- Mg2NbN3 in C2/c, No. 15: MS2 ΔEf -1.09 eV atom⁻¹
- BaCaTi2O6 in Amm2: G0W0 with spin-orbit coupling calculated band gap Eg 4.08 eV
- CsBaFe4As4 in Cmmm, No. 65: r2SCAN volume 22.6 Å3/atom
- ScCr6Ge6 in Amm2, No. 38: r2SCAN rigidity modulus 87 GPa, E 197 GPa
- Gd2ZrO5 in P21/c, No. 14: an estimate of Ce³⁺'s light (r2SCAN+U ΔSCF and a learned potential's force constants) estimated ΔE_Stokes(Ce³⁺) 0.31 eV, estimated bandwidth of each component of the Ce³⁺ emission doublet at 300 K 250 meV
- Sr2MgAg2 in P4/mbm, No. 127: r2SCAN magnetic moment per atom 0.00 μB per atom
- Au2SnSe2S in Cmc21, No. 36: HSE06+D3 volume 24.4 Å3/atom
- CaAl2SiN4 in I-42m, No. 121: HSE06 magnetic moment per atom 0.00 μB per atom
- LiBaBS3 in P21/c, No. 14: r2SCAN magnetic moment per atom 0.00 μB per atom
- Sm3Rh2Ge3 in Cmcm, No. 63: r2SCAN compression modulus 101 GPa
- Rb2MgCl4 in I4/mmm, No. 139: r2SCAN volume 28.9 Å3/atom
- Tb2Ni2Zn in Immm, No. 71, face: (0 0 1): r2SCAN (001) surface energy (lowest-energy termination) 1.11 J/m2
- Nb2O3 in C2/c: r2SCAN mass density 6.87 g/cm3, ΔE vs. competing phases 40 meV atom⁻¹, atomisation energy per atom 6.80 eV atom⁻¹, electronic DOS g(EF) 0.22 per eV per atom
- MgBe2S3 in Cc, No. 9, substitutional Au impurity at the Mg site (Au_Mg): r2SCAN, against HSE06's band edges EC − ED 3.54 eV, acceptor level position above Ev 1.64 eV, depth ΔE of the deepest defect level from the closer of Ec and Ev 1.64 eV
- K2MnF8 in Pnma: r2SCAN+rVV10 (remark: the magnetic order is undecided) max. atomic moment 1.34 μB, saturation magnetisation μ_0M_s 0.08 T, energy by which FM order is favored over the best competing order 0.0 meV per magnetic atom
- Mg2SnO4 in Imma, No. 74: r2SCAN+rVV10 rigidity modulus 69 GPa, E 179 GPa
- HfZrCoAs in P21/m, (111) surface: r2SCAN work function 3.98 eV
- Sr14Sn3As12 in R3, No. 146: HSE06 calculated direct band gap 1.51 eV
- Mg3HgTe4 in I-42m, No. 121: r2SCAN calculated band gap Eg 1.91 eV
- Si3C in P-4m2, No. 115: r2SCAN ΔEf 0.26 eV atom⁻¹
- BaPd3Sb in Imma, No. 74: r2SCAN+rVV10 rigidity modulus 30 GPa, E 78 GPa
- Hg2Nb2O7 pyrochlore: r2SCAN E_form of the lowest-energy stoichiometric antisite pair 2.71 eV
- CaTa2O6 in Pm-3, No. 200: HSE06 calculated direct band gap 3.99 eV, mass density 7.03 g/cm3, ΔE vs. competing phases 82 meV atom⁻¹
- Co4Ir(121) slab in I4/m, No. 87: r2SCAN r2SCAN energy change on adsorption of H2O without dissociation -0.45 eV
- V3PdCu in I4mm: r2SCAN calculated band gap Eg 0.00 eV
- Co4Al3Si in Im-3m, No. 229: r2SCAN max. atomic moment 0.72 μB, saturation magnetisation μ_0M_s 0.00 T, abs((N_↑ − N_↓)/(N_↑ + N_↓)) at EF 0.00 %, energy by which FM order is favored over the best competing order -11 meV per magnetic atom
- inverse perovskite LiSrH3: DD-r2SCANH with spin-orbit coupling calculated band gap Eg 3.74 eV
- HfGeO4 in I41/amd: r2SCAN volume 11.6 Å3/atom; vs experiment: HfGeO4 (I41/a): volume 10.34 Å³/atom (diffraction)
- Mo2NiAs in C2/m, No. 12: r2SCAN rigidity modulus 82 GPa, E 219 GPa
- KSnO2 in P-1, No. 2, gap: HSE06: the Bethe-Salpeter equation (on r2SCAN's bands, from HSE06's gap) optical gap (first bright exciton, based on the HSE06 fundamental gap) 2.97 eV
- Magnéli phase V6O11: r2SCAN+U+rVV10 magnetic moment per atom 0.47 μB per atom
- La3HgO2 in P-3m1: r2SCAN max. atomic moment 0.13 μB, saturation magnetisation μ_0M_s 0.11 T, abs((N_↑ − N_↓)/(N_↑ + N_↓)) at EF 15 %